First-principles data

| compound | symmetry | system | method | remark | result | measured |
|---|---|---|---|---|---|---|
| Ga2AlP3 | R3 | - | DFT (PBEsol) | doubtful: it includes the strain energy of another functional's geometry | heat of formation -0.44 eV/atom | - |
| Ta2WMoC4 | Amm2 | - | DFT (PBEsol) | - | average volume per atom 10.8 Å^3/atom | - |
| CdSn5O6 | Cm | uniaxial [100] strain of +1.5% | PBE+D3(BJ) | - | lattice parameter along the a axis 10.47 angstrom; unit cell dimension b 5.445 angstrom; lattice constant c 7.665 angstrom; ρ 6.327 g/cm³; average nearest-neighbor distance 2.203 angstrom; minimum first-shell distance around O 2.158 angstrom | - |
| Fe6CoPd5 | P4/mmm | - | DFT-LDA | - | density of states N(E) averaged over approximately EF ± 0.4 eV 0.889 states/eV per atom; spin polarisation of the electronic states near the Fermi level -49.36 %; maximum site-projected spin moment 2.812 μB | - |
| Ba2LuNbO6 | Fm-3m | - | DFT (PBE) | - | average volume per atom 15.0 Å^3/atom | - |
| zinc-blende CdS | - | - | MACE-MPA-0 (machine-learned potential) | doubtful: it includes the strain energy of another functional's geometry | heat of formation -0.64 eV/atom | formation enthalpy = -147.6 kJ/mol, or -0.7651 eV/atom (powder, 298 K, oxide melt drop solution calorimetry) |
| CdHgZnSe3 | C2221 | - | PET-OMat-S (machine-learned potential) | - | Voigt–Reuss–Hill shear modulus 18.23 GPa; Young's modulus (Voigt–Reuss–Hill average) 48.40 GPa; highest Γ-point phonon frequency of the simulation cell 192.9 cm^-1; total energy with respect to the Imm2-ordered phase 0.195 meV per atom; ν_VRH 0.328; aggregate compressional wave velocity VP 3.417 km/s | - |
| OsRuB4 | Pmm2 | +2% biaxial strain parallel to (001) | DFT (PBEsol) | - | lattice parameter along the a axis 2.914 angstrom; unit cell dimension b 4.742 angstrom; lattice constant c 4.010 angstrom; ρ 10.03 g/cm³; average nearest-neighbor distance 1.967 angstrom; minimum first-shell distance around Ru 2.157 angstrom | - |
| InAlN2 | P3m1 | - | DFT (PBE) | without LO-TO splitting | highest optical phonon frequency at Γ 691 cm^-1 | - |
| SnSi3 | R3m | - | DFT (PBEsol) | - | softest optical mode frequency at q = 0 (negative if unstable) 73.35 cm^-1 | - |
| Ni3CoN | R3m | - | DFT-LDA | - | theoretical band-gap energy 0.00 eV | - |
| TiNbO4 | I-4m2 | - | MACE-MPA-0 (machine-learned potential) | - | average volume per atom 12.5 Å^3/atom | - |
| CsCu2I3 | Cmcm | - | PBE+D3 | - | average volume per atom 35.2 Å^3/atom | volume = 34.94 Å³/atom (diffraction) |
| Cs2RbAsBr6 | Fm-3m | +1.5% biaxial strain parallel to (001) | DFT (PBEsol) | - | theoretical lowest direct bandgap 2.851 eV | - |
| TmCo9Si4 | I4/mcm | - | DFT (PBE) | - | average volume per atom 12.0 Å^3/atom | - |
| Al2AsBi | P3m1 | on the lattice of Al2AsSb | HSE06 hybrid DFT | - | theoretical lowest direct bandgap 0.280 eV | - |
| Ge2Si | I-4m2 | -2% biaxial strain parallel to (110) | PET-MAD-S 1.6 (machine-learned potential) | - | average volume per atom 21.4 Å^3/atom | - |
| TiO2 | P6422 | - | SevenNet-0 (machine-learned potential) | - | average volume per atom 20.1 Å^3/atom | TiO2 (P42/mnm): volume = 10.38 Å³/atom (diffraction) |
| CoNi2Cu2 | R3m | -0.5% biaxial strain parallel to (0001) | SevenNet-l3i5 (machine-learned potential) | - | strain energy per atom 0.666 meV per atom; average of the two in-plane principal stresses (tension taken as positive) -1.909 GPa | - |
| TiHfCSi | R3m | P = 6 GPa | revTPSS | - | density of states N(E) averaged over approximately EF ± 0.2 eV 0.355 states/eV per atom; avg. Fermi velocity vF 5.249 10⁵ m/s | - |
| Mg6N2PSb | P4/mmm | - | SevenNet-0 (machine-learned potential) | - | average volume per atom 15.7 Å^3/atom | - |
| MnS2 | Pa-3 | - | DFT (PBEsol) | - | average volume per atom 13.5 Å^3/atom | - |
| NaNbO2 | P3m1 | - | MACE-MPA-0 (machine-learned potential) | doubtful: it relaxed to a cell whose proportions differ from the given one's by over 8% | elastic stiffness coefficient c44 25.26 GPa | - |
| Hg3SeTe2 | C2221 | - | WC | - | average volume per atom 33.6 Å^3/atom | - |
| TbFe5Al7 | Imm2 | - | DFT (PBE) | 4f levels left out | theoretical k-mesh bandgap (can be wider than the actual bandgap, values under 0.1 eV given as 0) 0.00 eV | - |
| TiSi2C2Sn | P3m1 | P = 8 GPa | vdW-DF | - | theoretical band-gap energy 0.00 eV | - |
| TlGaBi2 | P4/mmm | - | PET-OMat-S (machine-learned potential) | - | average volume per atom 29.6 Å^3/atom | - |
| K3Na2Cl5 | Immm | - | DFT (PBEsol) | - | theoretical band-gap energy 4.97 eV | - |
| WMoS4 | P-6m2 | P = 3 GPa | rev-vdW-DF2 | - | theoretical band-gap energy 0.59 eV | WMoS4 (alloy, P63/mmc) at ambient pressure: band gap = 1.4 eV (photoluminescence at ambient conditions) |
| CdMgS2 | P3m1 | - | SevenNet-l3i5 (machine-learned potential) | - | average volume per atom 24.7 Å^3/atom | - |
| Cs4TiSe4 | P-43m | - | DFT (PBEsol) | - | bulk modulus 13 GPa | - |
| In3O4Cl | P4/mmm | - | DFT (PBE) | - | average volume per atom 16.4 Å^3/atom | - |